Calculated properties

[PBE0] antifluorite sodium selenide, r2SCAN+rVV10 optimized structure: theoretical band gap = 3.69 eV
[LAK] orthorhombic CsErZnSe3 [Cmcm, #63] (remark: 4f levels left out): theoretical band gap = 2.88 eV [expt.: optical gap = 2.56 eV (for the face normal to the 10.9 Å axis, at an unstated temperature, by optical absorption, on a single crystal)]
[GGA-PBEsol] monoclinic LiSrBO3 [P2_1/c, #14]: theoretical band gap = 4.46 eV [expt.: LiSrBO3 (P21/c): optical gap = 5.81 eV (powder, sol-gel phosphor host, Gd-doped samples studied, diffuse reflectance)]
[r2SCAN+rVV10] CaSnSiO5 [C2/c]: static dielectric constant = 19.2 [expt.: static permittivity = 11.4 (polycrystal, microwave dielectric measurement)]
[GGA-PBE] LiH [Fm-3m]: longitudinal speed of sound = 10.7 km/s, transverse speed of sound = 7.21 km/s, Debye temperature = 1165 K [expt.: longitudinal speed of sound = 10.15 km/s (polycrystal, 298 K, 7Li isotope, Voigt average of single-crystal constants, ultrasound), transverse speed of sound = 6.7 km/s (polycrystal, 298 K, 7Li isotope, shock waves), Debye temperature = 1190 K (calorimetric, 7Li isotope, low-temperature value)]
[BLYP] orthorhombic YGa [Cmcm, #63]: formation energy = -0.64 eV per atom [expt.: formation enthalpy = -140 kJ/mol, or -0.74 eV/atom (powder, high-temperature direct synthesis calorimetry)]
[RPBE] rocksalt calcium sulfide [Fm-3m, #225]: highest phonon at Γ with LO-TO splitting = 327 cm⁻¹, LO phonon at Γ = 327 cm⁻¹ [expt.: zone-centre LO phonon = 342 cm⁻¹]
[G0W0@HSE06] B1 lithium chloride, with r2SCAN cell and atomic positions: theoretical least direct gap = 9.71 eV [expt.: band gap = 9.5 eV (approximate, exciton absorption not clearly separated, optical absorption)]
[LDA] Na2In2GeS6 [Cc]: volume = 23.9 Å³ per atom [expt.: volume = 25.07 Å³/atom (293 K, diffraction)]
[PBE0] α-rhodium(III) oxide: lattice constant a = 5.105 Å, lattice constant c = 13.843 Å [expt.: a = 5.11, c = 13.82 Å (corundum type)]
[r²SCAN] YNiC2 [Amm2]: formation energy = -0.44 eV per atom
[MACE-MPA-0 (a learned potential that was trained on PBE), at its own relaxed structure and not DFT's] barite-type lead(II) sulfate: formation energy = -1.39 eV per atom [expt.: formation enthalpy = -920 kJ/mol (orthorhombic)]
[optB88-vdW] wurtzite gallium nitride: lattice constant a = 3.214 Å, lattice constant c = 5.242 Å [expt.: a = 3.189, c = 5.185 Å (300 K)]
[BEEF-vdW] monoclinic CsInTe2 [C2/c, #15]: formation energy = -0.78 eV per atom
[LDA] monoclinic molybdenum dioxide [P2_1/c, #14]: theoretical band gap = 0.00 eV
[revPBE] cubic LiBaF3 (lithium barium fluoride) [Pm-3m, #221] (remark: of the electrons alone, at long wavelengths): refractive index = 1.59, birefringence = 0.000 [expt.: refractive index = 1.544 (powder, at 589 nm, grain immersion)]
[r²SCAN] orthorhombic Tl3PS4 (thallium tetrathiophosphate) [Pnma, #62]: cohesive energy = 3.19 eV per atom
[vdW-DF3-opt2] tetragonal barium carbide: lattice constant a = 4.324 Å, lattice constant c = 7.196 Å [expt.: a = 4.41 Å (tI6)]
[evGW0] hexagonal K2ReH9 (potassium nonahydridorhenate) [P-62m, #189], with r2SCAN cell and atomic positions: theoretical least direct gap = 8.36 eV
[PBE+D3] orthorhombic ZnSeO3 (zinc selenite) [Pbca, #61]: volume = 13.6 Å³ per atom [expt.: volume = 13.40 Å³/atom (diffraction)]
[optB86b-vdW] MgCu2-type HfMo2: net magnetic moment = 0.00 μB per atom
[PBE+D3] perovskite yttrium orthoferrite: lattice constant a = 5.629 Å, lattice constant b = 7.585 Å, lattice constant c = 5.252 Å [expt.: a = 5.594, b = 7.612, c = 5.281 Å (orthorhombic perovskite, powder, 300 K, Pnma setting, XRD Rietveld refinement, on the paper's own axes)]
[PBE0] hexagonal lanthanum bromide: theoretical least direct gap = 5.38 eV [expt.: optical gap = 5.4 eV (10 K, synchrotron luminescence excitation spectra)]
[GGA-PBE] C15 TaCo2 [Fd-3m]: lattice constant a = 6.726 Å [expt.: a = 6.72 Å (MgCu2 type (C15))]
[G0W0@r2SCAN] monoclinic TlAsSe2 [P2_1/c, #14], r2SCAN+rVV10 optimized structure: theoretical least direct gap = 1.76 eV
[r²SCAN] clinopyroxene CaFeSi2O6: volume = 11.2 Å³ per atom [expt.: volume = 11.27 Å³/atom (diffraction)]
[optB86b-vdW] trigonal Mn2ZnAs2 [P-3m1, #164]: formation energy = 0.04 eV per atom
[vdW-DF3-opt2] monoclinic EuPO4 (europium phosphate) [P2_1/c, #14]: lattice constant a = 6.388 Å, lattice constant b = 6.923 Å, lattice constant c = 8.076 Å, cell angle β = 126.36 degrees [expt.: b = 6.864 Å (powder X-ray diffraction, on the paper's own axes)]
[an optimally tuned hybrid with spin-orbit coupling] monoclinic SrAl2O4 (strontium aluminate) [P2_1, #4], with r2SCAN cell and atomic positions: theoretical least direct gap = 7.83 eV [expt.: band gap = 6.5 eV]
[BLYP] tetragonal InPS4 [I-4, #82]: formation energy = -0.36 eV per atom
[r²SCAN] orthorhombic Cs2HgSn3S8 [P2_12_12_1, #19]: volume = 32.1 Å³ per atom [expt.: volume = 30.25 Å³/atom (293 K, diffraction)]
[vdW-DF2] Ni3Sn-type lanthanum trialuminide: lattice constant a = 6.878 Å, lattice constant c = 4.628 Å [expt.: a = 6.662, c = 4.609 Å (powder, X-ray diffraction)]